Compound  Space group  System  Method  Remark  Result  expt.
C1 Mo1 W1  P2$_{1}$2$_{1}$2, No. 18  -  PBE  -  near-Fermi-level density of states (DOS, window half-width ≈ 0.4 eV) 0.534 states/eV per atom  -
Ni1 Pd1 Si2  Pmn2$_{1}$, No. 31  (100)-oriented surface, 5.1 Å thick film  PBE  -  vacuum work function 4.54 eV  -
C  R-3m  -  rev-vdW-DF2  -  volume 8.9 Å³ per atom  C (Fd-3m): volume 5.67 Å³/atom (293 K, diffraction)
Al1 Ga5 N6  Cm, No. 8  $\mathrm{V_{Ga}}$[0] (site 1 of 5), 24-atom supercell, referenced to the pure elements  PET-OMat-S (machine-learned potential)  -  formation enthalpy 7.08 eV  -
Ge1 Si5  I$\bar{4}$m2, No. 119  $\mathrm{Ge_{i}}$[0], Ge-rich case, periodic cell with 30 atoms  LDA  doubtful: it includes the strain energy of another functional's geometry  formation enthalpy 3.16 eV  -
Na$_{2}$Te (sodium telluride)  Pnma, No. 62  $\mathrm{Se_{Te}}$, 1 out of 8  PET-OMat-S (machine-learned potential)  -  substitution energy E$_{sub}$ -0.29 eV  -
ZrN (zirconium nitride)  P6$_{3}$/mmc, No. 194  (10$\bar{1}$0)-oriented surface, 11.0 Å thick film  PBE  doubtful: it includes the strain energy of another functional's geometry  surface energy per unit area 1.51 J/m2  -
B2 ruthenium monosilicide  -  $\mathrm{Ge_{Si}}$, 1 out of 16  PW91  -  near-Fermi-level density of states (DOS, window half-width ≈ 0.4 eV) 0.154 states/eV per atom  -
Ge3 S7 Se1 Sn1  P3m1, No. 156  -  PET-OMAD-S+D3(BJ) (machine-learned potential)  -  Hill shear modulus 27.01 GPa; E$_{Hill}$ 68.22 GPa; elastic stiffness constant C$_{11}$ 147.0 GPa; elastic stiffness constant C$_{12}$ 48.67 GPa; elastic stiffness constant C$_{13}$ 21.37 GPa; elastic stiffness constant C$_{33}$ 42.94 GPa  -
Ge1 Pt2 Si1  -  (001) surface slab, approximately 7 Å thick, indexed in the unit cell of the ordered structure  AM05  -  vacuum work function 4.70 eV  -
Mo2 Sn1 Te8 W1  Pm, No. 6  -  PBE+D3(BJ)  -  average spacing between adjacent layers 13.72 Å  -
CdMnTi2O6  Pc  Al substituting for Cd, 1 in 4  PBEsol  not the ground state  lattice parameter along the a axis 5.162 Å; b lattice parameter 5.316 Å; length of lattice vector c 9.129 Å; average distance from the dopant site to its 8 nearest neighbors 2.226 Å; ΔV$_{atom}$/V$_{atom}$ -2.020 %  -
CsCl  Pm-3m  -  LDA  -  lattice parameter along the a axis 3.967 Å  a = 4.12 Å (CsCl structure, 293 K)
Co1 Ir1 Ni5 Pd1 Si8  Pm, No. 6  -  r²SCAN  -  volume 12.5 Å³ per atom  -
As1 Li1 Se2  Cc, No. 9  (010)-oriented surface, 13.5 Å thick film  revPBE+D3(BJ)  -  VBM depth below vacuum 5.07 eV  -
GaAlPAs  P3m1  (11-20) surface, 3.9 Å film  LDA  -  VBM depth below vacuum 5.79 eV  -